First-principles data

optB88-vdW predicts that BaSr2NiO4 [C2/c] (at 5 GPa) has a highest spin moment of any atom of 1.245 Bohr magnetons.

mBJ predicts that β-Co2As2O7 [C2/m, #12] has a highest spin moment of any atom of 2.831 Bohr magnetons.

PBEsol predicts that PdRuF6 [R-3, #148] ((0001) plane strained biaxially by +1%) (remark: doubtful: a reported test of magnetic order or of stability may not show what is said of it) has a highest spin moment of any atom of 1.057 Bohr magnetons.

HISS gives Li3UO4 [I4/mmm, #139] (+3% strain along [100], no Poisson relaxation) a highest spin moment of any atom of 0.805 Bohr magnetons, an energy relative to the unstrained structure of 6.270 meV/atom and a σ_uniaxial (tensile > 0) of 6.109 GPa.

r2SCAN+rVV10 predicts that Fr2MoCuI6 [Fm-3m, #225] (1.5 GPa) (remark: not the ground state) has a highest spin moment of any atom of 2.524 Bohr magnetons.

r2SCAN predicts that FeF4 [Cmmm, #65] (+0.75% uniaxial deformation along [100]) (remark: not the ground state) has a highest spin moment of any atom of 3.191 Bohr magnetons.

SCAN+rVV10 predicts that AgCuF6 [P312, #149] (remark: doubtful: the run may have ended in a false, metastable or unconverged electronic or spin state) has a highest spin moment of any atom of 0.001 Bohr magnetons.

LDA predicts that CrCdInF6 [P312] (remark: doubtful: it relaxed to a cell whose proportions differ from the given one's by over 8%) has a highest spin moment of any atom of 2.949 Bohr magnetons.

MS-PBEl predicts that Ba2V3O9 [P21, #4] has a highest spin moment of any atom of 0.989 Bohr magnetons.

r2SCAN+rVV10 gives Sr2MnO2Cl2 [I4/mmm, #139] (-1.6% uniaxial deformation along [001]) a highest spin moment of any atom of 4.220 Bohr magnetons, an energy relative to the unstrained structure of 1.260 meV/atom and a σ_uniaxial (tensile > 0) of -1.516 GPa.

HSE12 gives Mg3Mn3Se4Te2 [P3m1] (remark: not the ground state) a highest spin moment of any atom of 4.577 Bohr magnetons.

HSE06 gives AlNiF6 [R-3, #148] a highest spin moment of any atom of 2.390 Bohr magnetons.

Measurements on unstrained NiMoO4 (C2/m) find an ordered moment of 1.45 μB (for Ni, 1.5 K, neutron powder diffraction). PBEsol+U predicts that wolframite-type NiMoO4 [P2/c] (-3% biaxial strain in the (001) plane, other dimensions held) (remark: not the ground state) has a highest spin moment of any atom of 1.659 Bohr magnetons.

TASK predicts that MnGa2S2Se2 [P1] has a highest spin moment of any atom of 4.457 Bohr magnetons.

r2SCAN predicts that PtNi3O6 [R3, #146] ((0001) plane strained biaxially by +1%) has a highest spin moment of any atom of 1.609 Bohr magnetons, an energy relative to the unstrained structure of 2.124 meV/atom and an average in-plane stress (tensile positive) of 3.498 GPa.

HSE12 predicts that BaSrCrTaO6 [F-43m] (at 2 GPa) (remark: not the ground state) has a highest spin moment of any atom of 2.587 Bohr magnetons.